compound, space group, system, method, remark, result, experimental value
IrRhW₂(100), I4/mmm, thickness t = 3.9 Å, r²SCAN, -, average nearest-neighbor distance ⟨dNN⟩ 2.590 Å; distance between the top and bottom atomic planes of the slab 2.158 Å; minimum atomic pair distance r_min 2.574 Å, -
A15 Nb3Al, Pm-3n, "Ni substituting for Al, 1 in 8", optB88-vdW, -, D(E) averaged from about 0.4 eV below to about 0.4 eV above EF 1.237 states/eV per atom, -
MoTa₆, R3̄m, -, r²SCAN, -, D(E) averaged from about 0.4 eV below to about 0.4 eV above EF 1.114 states/eV per atom, -
Br₄MgPb, P2/m, "two-dimensional crystal, 1 layer thick", HSE06+BSE, -, Eb (lowest direct exciton) 1.577 eV; photon energy of the first optically allowed exciton resonance 3.021 eV, -
CsHK₂O₈Se₂, Cm, -, GGA-PBEsol, doubtful, directional harmonic mean hole mass ⟨1/mh*⟩⁻¹ 4.074 m_e, -
AsIn, P4₂/mnm, -, GGA-PBEsol, -, volume 30 Å3/atom, AsIn (F-43m): volume = 27.79 Å³/atom (diffraction)
AgAu₅Sc₆(010), Cmmm, thickness t = 14.3 Å, GGA-PBEsol, -, computed band gap Eg 0.0 eV, -
Nb₂PtZr, Ama2, -, GGA-PBEsol, doubtful, mixing energy relative to Nb₃Pt and Zr₃Pt in the Pm3̄n structure -6.678 meV per atom, -
rosiaite-type MnO₆Sb₂(112̄0), -, thickness t = 5.2 Å, r²SCAN, doubtful: the cell's symmetry or starting geometry may have kept it from a lower structure, maximum local spin moment 2.525 μ_B, -
La7Ir3, P63mc, -, GGA-PBEsol, -, D(E) averaged from about 0.4 eV below to about 0.4 eV above EF 1.045 states/eV per atom, -
GeZr₂, -, "thin (100)-oriented layer, ~10 Å thick, outermost Zr replaced by Sc", GGA-PBEsol, -, average nearest-neighbor distance ⟨dNN⟩ 2.758 Å; height difference Δz between the highest and lowest atoms 8.524 Å; dNN between a substituted site and the rest of the film 2.769 Å, -
AlGa₃S₂Se₃, Cm, -, GGA-PBEsol, -, D(E) averaged from about 0.4 eV below to about 0.4 eV above EF 0.208 states/eV per atom; mixing energy relative to Al₄Se₃S₂ and Ga₄Se₃S₂ in the C2/m structure -29.65 meV per atom, -
AgGa₂Pd₂Sc, P3̄m1, -, GGA-PBEsol, -, computed band gap Eg 0.0 eV, -
clinopyroxene MgGeO3, C2/c, "Au substituting for Mg (site 2 of 2), 25% Au", LDA, -, computed E_LUMO − E_HOMO 0.228 eV, -
Bi₂Pd₄Sr(100), P4₂/mnm, thickness t = 12.3 Å, GGA-PBEsol, -, surface energy γ 0.8 J m-2, -
RbHS, Cmcm, "(100) surface, 9.8 Å film", BLYP, -, computed smallest direct gap 2.934 eV, -